compound & symmetry & method & volume [Å³/atom] & experiment \\
\hline
YRh2Cu3 & P6/mmm, hexagonal & r2SCAN & 15 & - \\
Ti3Cu4Sn2 & P-62m, hexagonal & r2SCAN & 16 & - \\
K6BaO4 & P63mc & r2SCAN & 22 & - \\
Zr12In3Sb & Pmmm, orthorhombic & r2SCAN & 22 & - \\
Ca2AgSi2 & C2/m, monoclinic & r2SCAN & 22 & - \\
RaIr4S8 & C2/m, monoclinic & r2SCAN & 19 & - \\
Nb3MoO8 & Cm, monoclinic & r2SCAN+U & 14 & - \\
Sc2AgC & R-3m & r2SCAN & 17 & - \\
Cs2CeMg3Cl12 & R-3m, rhombohedral & r2SCAN+rVV10 & 32 & - \\
C18H14N4O2 & P-1, triclinic & r2SCAN+rVV10 & 9 & volume = 9.62 Å³/atom (293 K, diffraction) \\
CaPt3Ge2 & P6/mmm & r2SCAN & 18 & - \\
SrV2As2 & I4/mmm, tetragonal & r2SCAN & 21 & - \\
ScHf3Zr3N8 & R-3m & r2SCAN & 12 & - \\
RbRhF4 & C2/c, monoclinic & r2SCAN & 15 & - \\
Ti3Pd2Pt & P4/mmm, tetragonal & r2SCAN & 15 & - \\
TaMn12 & Fmm2 & r2SCAN & 14 & - \\
Cs3Mo2Br9 & P63/mmc & r2SCAN+U+rVV10 & 34 & volume = 33.06 Å³/atom (diffraction) \\
Sr2GaSbAs & P2_1/m, monoclinic & r2SCAN+rVV10 & 31 & - \\
Re3Te4Cl & P-1, triclinic & r2SCAN+rVV10 & 25 & - \\
Ag6AuZn2 & C2/m, monoclinic & r2SCAN & 17 & - \\
CaMgRu2Ge2 & P4mm & r2SCAN & 19 & - \\
Mn2Pt8P & P4/mmm & r2SCAN & 15 & - \\
Zr2NiAl & P2_1/m, monoclinic & r2SCAN & 18 & - \\
Sc3RhO & I4/mcm, tetragonal & r2SCAN & 16 & - \\